Calculated properties

Within r2SCAN+rVV10, ceria (CeO₂) (Fm-3m, No. 225) is found to have a highest Γ phonon frequency (with NAC) of 550 cm^-1 and a LO phonon frequency at Γ of 550 cm^-1. Experimentally, it has a zone-centre LO phonon of 585 cm⁻¹ (F1u mode).
Within PET-OMAD, harmonic, on a structure that the potential relaxed and DFT didn't, zinc blende InSb is found to have a zone-center TO phonon frequency of 175 cm^-1. Experiment gives it a zone-centre TO phonon of 179 cm⁻¹ (single crystal, 298 K, substrate, Raman scattering).
Within r2SCAN+D4, L21 GaVMn₂ is found to have a spin moment per Mn atom of 3.34 μB and a spin moment per V atom of 1.98 μB. Experiment gives it an ordered moment of -1.28 μB (for Mn, 295 K, neutron diffraction at room temperature) and an ordered moment of 0.7 μB (for V, with roughly 8% anti-site disorder, at 6 K, by neutron diffraction).
vysotskite (PdS) (P4₂/m, No. 84) was studied in revTPSS, where its atomic volume equals 17.2 A^3/atom. As measured, it has a volume of 17.07 Å³/atom (diffraction).
B6P (R-3m) was studied in vdW-DF2, where its longitudinal elastic wave velocity equals 13.2 km/s, its transverse speed of sound equals 8.70 km/s and its T_D equals 1366 K. In the lab, it shows a Debye temperature of 1160 K (boron carbide type, from elastic constants, sound velocities).
russellite WBi₂O₆ was studied in HSEsol, where its theoretical VBM–CBM gap equals 3.25 eV.
Within r2SCAN+rVV10, CaF2 (Fm-3m) is found to have an a of 5.417 angstrom. Measurements on it find a = 5.463 Å (fluorite).
chalcopyrite GaCuS₂ was studied in BLYP, where its total (electronic + ionic) dielectric constant equals 13.2. When GaCuS2 (I-42d) is measured, the static permittivity is 7.6.